DFT results

- Na2SnCl5F (space group Cm): GGA-PBEsol cell volume per atom 23.6 Å³ per atom
- MgHfN2 (space group R-3m): rVV10 cell volume per atom 11.5 Å³ per atom
- HfFeS2 (space group P-31m): HSE (remark: not the ground state) cell volume per atom 16.6 Å³ per atom
- InAl2P3 (space group I-4m2): GGA-PBEsol cell volume per atom 21.9 Å³ per atom
- cadmium silicon diphosphide (space group I-42d), -0.5% (001) biaxial strain: PET-OMat-S (machine-learned potential) cell volume per atom 21.6 Å³ per atom
- Sc3WRu4 (space group P4/mmm): HSE cell volume per atom 15.8 Å³ per atom
- Nb (space group Im-3m), -1% biaxial strain in the (001) plane: SevenNet-0 (machine-learned potential) cell volume per atom 18.2 Å³ per atom [lab value: unstrained Nb (Im-3m): volume = 18.07 Å³/atom (diffraction)]
- Cu3Sn (space group I4/mmm): r²SCAN cell volume per atom 14.0 Å³ per atom [lab value: Cu3Sn (Cmcm): volume = 14.27 Å³/atom (293 K, diffraction)]